Calculated properties

When monoclinic As4O2S3 (#11) is calculated with r2SCAN+D4, the magnetic moment per atom is 0.00 Bohr magnetons per atom.

When Ti5Al8 (C2/m) is calculated with DFT-r2SCAN, the magnetic moment per atom is 0.05 Bohr magnetons per atom.

We ran DFT-r2SCAN on hexagonal Ni3Mn2Ca (#191) and found that its magnetic moment per atom is 1.49 Bohr magnetons per atom.

We ran DFT-r2SCAN on tetragonal Al8Fe4Hf (#139) and found that its magnetic moment per atom is 0.48 Bohr magnetons per atom.

When rhombohedral AlLiRb2F6 (#166) is calculated with DFT-r2SCAN, the magnetic moment per atom is 0.00 Bohr magnetons per atom.

We ran r2SCAN+D4 on monoclinic LiOH·H2O (#12) and found that its magnetic moment per atom is 0.00 Bohr magnetons per atom.

When monoclinic SiClF3 (chlorotrifluorosilane) (#4) is calculated with vdW-DF2, the magnetic moment per atom is 0.00 Bohr magnetons per atom.

When monoclinic double perovskite MnNiLu2O6 is calculated with DFT-PBE, the magnetic moment per atom is 0.00 Bohr magnetons per atom. Experiment gives it a saturation moment per atom of 0.52 μB (2.5 K, magnetometry).

When trigonal BaNiC2O6 (#163) is calculated with DFT-r2SCAN, the magnetic moment per atom is 0.00 Bohr magnetons per atom.

We ran DFT-r2SCAN on hexagonal ReCuN2 (#194) and found that its magnetic moment per atom is 0.00 Bohr magnetons per atom.

We ran vdW-DF-cx on rhombohedral MgHfO3 (magnesium hafnate) (#161) and found that its magnetic moment per atom is 0.00 Bohr magnetons per atom.

We ran DFT-PBE on Al2TeO6 (P42/mnm) and found that its magnetic moment per atom is 0.00 Bohr magnetons per atom.

When triclinic FeLiF3 (#1) is calculated with DFT-r2SCAN, the magnetic moment per atom is 0.40 Bohr magnetons per atom.

We ran DFT-r2SCAN on Hf2Co3Si4 (Cmce) and found that its magnetic moment per atom is 0.00 Bohr magnetons per atom.

When CsLiMg2Bi2 (P4/nmm) is calculated with HSEsol, the magnetic moment per atom is 0.00 Bohr magnetons per atom.

When monoclinic V2Rb4O7 (#12) is calculated with r2SCAN+rVV10, the magnetic moment per atom is 0.00 Bohr magnetons per atom.

We ran DFT-PBE on rhombohedral Al5Co9Ti3Sc2 (#160) and found that its magnetic moment per atom is 0.00 Bohr magnetons per atom.

We ran DFT-r2SCAN on MgAl2SiN4 (Pmn21) and found that its magnetic moment per atom is 0.00 Bohr magnetons per atom.

We ran r2SCAN+rVV10 on orthorhombic ZnGdRbSe3 (#63) and found that its magnetic moment per atom is 0.00 Bohr magnetons per atom.

We ran DFT-PBE on tetragonal NaGdF4 (sodium gadolinium fluoride) (#141) and found that its magnetic moment per atom is 0.00 Bohr magnetons per atom.

When hexagonal CaFe2O4 (calcium ferrite) (#174) is calculated with r2SCAN+U, the magnetic moment per atom is 0.00 Bohr magnetons per atom.

When tetragonal Ti3Rb4F13 (#119) is calculated with r2SCAN+U (remark: the magnetic order is undecided), the magnetic moment per atom is 0.15 Bohr magnetons per atom.

When Y2Pd2In (P4/mbm) is calculated with DFT-r2SCAN, the magnetic moment per atom is 0.00 Bohr magnetons per atom.

When CaB2O4 (Pbcn) is calculated with DFT-r2SCAN, the magnetic moment per atom is 0.00 Bohr magnetons per atom.

When monoclinic Ta2Ti3Fe2O13 (#6) is calculated with DFT-PBE, the magnetic moment per atom is 0.00 Bohr magnetons per atom.

We ran r2SCAN+U on monoclinic W2CuGdO8 (#13) (remark: the magnetic order is undecided) and found that its magnetic moment per atom is 0.00 Bohr magnetons per atom.

When inverse spinel copper ferrite (#74) is calculated with r2SCAN+rVV10, the magnetic moment per atom is 1.57 Bohr magnetons per atom. Measurements on CuFe2O4 (phase not stated) find a saturation moment per atom of 0.186 μB (0 K, annealed at 360 °C).

When cubic In7Pd3 (#229) is calculated with DFT-PBE, the magnetic moment per atom is 0.00 Bohr magnetons per atom.

When tetragonal FeLi2CsF6 (#107) is calculated with r2SCAN+U, the magnetic moment per atom is 0.00 Bohr magnetons per atom.

When cubic PdSr2 (#225) is calculated with DFT-r2SCAN, the magnetic moment per atom is 0.00 Bohr magnetons per atom.

We ran r2SCAN+U+rVV10 on WIF2 (Cmcm) and found that its magnetic moment per atom is 0.00 Bohr magnetons per atom.

We ran r2SCAN+D4 on triclinic Se6N2H6 (#2) and found that its magnetic moment per atom is 0.00 Bohr magnetons per atom.